## In4GaP2As3 in R3m, -0.5% biaxial strain in the (11-20) plane
MACE-MPA-0 (machine-learned potential) results
volume: 27.2 Å³ per atom

## Ni2AuSn in Cmcm, -1.2% uniaxial strain along [100]
PET-MAD-S 1.6 (machine-learned potential) results
volume: 14.4 Å³ per atom

## trigonal MoS3SeW in P3m1
GFN1-xTB (tight binding) results
remark: doubtful: it relaxed to a cell whose proportions differ from the given one's by over 8%
volume: 17.7 Å³ per atom

## trigonal Al2InP3 in P3m1, at a pressure of 8 GPa
PBE results
volume: 20.7 Å³ per atom

## W3MoS8 in P-6m2, -1.2% biaxial strain in the (0001) plane
PET-OMat-S+D3(BJ) (machine-learned potential) results
volume: 17.3 Å³ per atom

## Si4Ge3C in P-43m
PET-OMAD-S (machine-learned potential) results
volume: 17.9 Å³ per atom

## cubic Al3InP4 in Pm-3m
PET-OMat-S (machine-learned potential) results
volume: 17.6 Å³ per atom

## CO2 in P6222
SevenNet-l3i5+D3(BJ) (machine-learned potential) results
volume: 8.3 Å³ per atom
experiment: CO2 (Pa-3): volume = 14.82 Å³/atom (150 K, diffraction)

## BP in P63/mmc
LDA results
volume: 15.4 Å³ per atom
experiment: BP (F-43m): volume = 11.77 Å³/atom (diffraction)

## rock salt SeSr
PBE results
volume: 31.3 Å³ per atom
experiment: volume = 30.23 Å³/atom (diffraction)

## Ta2NbP3 in P-62m
PBEsol results
volume: 17.5 Å³ per atom

## orthorhombic CuSn2Zn3 in Pmm2
PBEsol results
volume: 18.6 Å³ per atom

## cubic Mn3NZn in Pm-3m
BLYP results
remark: not the ground state; doubtful
volume: 12.4 Å³ per atom
experiment: volume = 11.88 Å³/atom (diffraction)

## Mn3AlC in Pm-3m, spins ferromagnetic
PBE results
volume: 11.0 Å³ per atom

## monoclinic PtSnTe4 in P2/m, biaxial ε_∥ = -3%, (010) plane
LDA results
volume: 25.9 Å³ per atom

## orthorhombic O8Sn3W in Pmmm, biaxial ε_∥ = +1%, (100) plane
PET-OMAD-S (machine-learned potential) results
volume: 12.3 Å³ per atom

## orthorhombic AlCGdOs2 in Cmcm
PBE+U results
volume: 16.2 Å³ per atom

## tetragonal Hf2KLaO6 in P4/mmm
MACE-MPA-0+D3(BJ) (machine-learned potential) results
volume: 13.8 Å³ per atom

## SiSn in F-43m
RPBE results
volume: 28.5 Å³ per atom

## orthorhombic AlAsGaP in Pmm2
GFN1-xTB (tight binding) results
volume: 22.2 Å³ per atom

## EuGe2-type CaSi2 in P-3m1
PET-OMAD-S (machine-learned potential) results
volume: 20.7 Å³ per atom
experiment: volume = 22.25 Å³/atom (diffraction)

## SnSi3O8 in C2
LDA results
volume: 13.5 Å³ per atom

## Hf3Ti5N8 in P2/m, +1% biaxial strain in the (001) plane
r2SCAN results
volume: 10.5 Å³ per atom

## cubic O3PbTi
PBEsol results
volume: 12.1 Å³ per atom
experiment: O3PbTi (P4mm): volume = 12.66 Å³/atom (90 K, diffraction)